Calculated properties

Q: What does r2SCAN meta-GGA give for an isolated sheet of PbSe (uniaxial ΔL/L$_{0}$ = +0.5% along the in-plane direction orthogonal to a shortest lattice vector)?
A: The ionisation energy is 4.61 eV.

Task: estimate the DFT (PBEsol) result for CdHg$_{2}$Te$_{3}$ (C2) (uniaxial strain ε = -0.75% along [100]).
Answer: harmonic mean of the directional hole effective masses 0.515 mₑ, E$_{strain}$ 0.204 meV per atom and σ$_{uniaxial}$ (tensile > 0) -0.296 GPa

Task: estimate the r2SCAN meta-GGA result for 8H-ZnS (P6$_{3}$mc) (+2.4% (0001) biaxial strain).
Answer: lattice parameter along the a axis 3.901 Å, lattice parameter c 24.55 Å, volumetric mass density 4.002 g/cc, mean NN distance 2.340 Å, d$_{min}$(Zn–first shell) 2.337 Å and distance from zinc to the furthest atom in its first coordination sphere 2.368 Å
Experiment gives unstrained ZnS (8H, P63mc) a = 3.82, c = 24.96 Å. Experiment gives unstrained ZnS (phase not stated) a density of 3980 kg/m³ (298 K).

Q: What does r2SCAN+rVV10 give for SnO (Cmce)?
A: The computed electronic band gap is 1.59 eV.
Measurements on SnO (P4/nmm) find a band gap of 0.7 eV.

Task: estimate the optB88-vdW result for K3NaS2O8 (P-3m1) (remark: doubtful).
Answer: harmonic mean of the directional hole effective masses 4.251 mₑ

Q: What does RPBE give for ScBi$_{2}$GaO$_{6}$ (R3) (in the unit cell of ScBi$_{2}$AlO$_{6}$) (remark: doubtful)?
A: The harmonic mean of the directional hole effective masses is 3.528 mₑ.

Q: What does SevenNet-l3i5 (machine-learned potential) give for Ge$_{2}$Ga$_{2}$Te$_{5}$ (P$\bar{3}$m1) (remark: doubtful: it includes the strain energy of another functional's geometry)?
A: The ΔH$_{f}$ is -0.14 eV atom⁻¹.

Task: estimate the revPBE result for ZnSnPAs (I2$_{1}$2$_{1}$2$_{1}$) (uniaxial strain ε = +1.5% along [001]).
Answer: computed electronic band gap 0.39 eV

Q: What does PET-MAD-S 1.6 (machine-learned potential) give for alpha-BiB3O6 (C2) (+0.75% biaxial strain in the (100) plane) (remark: doubtful: it relaxed to a cell whose proportions differ from the given one's by over 8%; without LO-TO splitting)?
A: The ω$_{max}$(Γ) is 1435 cm^-1.
Measurements on unstrained BiB3O6 (C2) find a highest zone-centre phonon of 1484 cm⁻¹ (single crystal, 300 K, polarized infrared reflectivity).

Task: estimate the DFT (PBEsol) result for an isolated sheet of ReMoSe$_{4}$.
Answer: work function 4.32 eV

Task: estimate the HSE06@PBE result for Sn3S5Se (Cm) (+2.25% shear strain between [100] and [010]) (remark: doubtful: the k-points may have missed a band edge, or a crossing of bands).
Answer: computed lowest direct band-gap energy E$_{dir}$ 1.852 eV

Q: What does DFT (PBEsol) give for Pb$_{2}$HfTiS$_{6}$ (Pmm2) (at p = 2 GPa) (remark: doubtful)?
A: The conduction-band effective mass is 0.43 mₑ.

Q: What does RPBE give for PtNiSi (Amm2)?
A: The density of states N(E) averaged over approximately E$_{F}$ ± 0.2 eV is 0.256 states/eV per atom.

Q: What does DFT (PBEsol) give for SnGeSe$_{2}$ (R$\bar{3}$m) (+0.5% (0001) biaxial strain)?
A: The strain perpendicular to the (0001) plane is -0.474 %.

Q: What does PBE+D3 give for Mg2CdCaSe4 (Cm) (+3% biaxial strain in the (001) plane, other dimensions held)?
A: The harmonic mean of the directional hole effective masses is 0.735 mₑ.

Task: estimate the PBE+D3(BJ) result for AlB$_{5}$N$_{6}$ (R32) (+1% (0001) biaxial strain).
Answer: strain perpendicular to the (0001) plane -0.020 %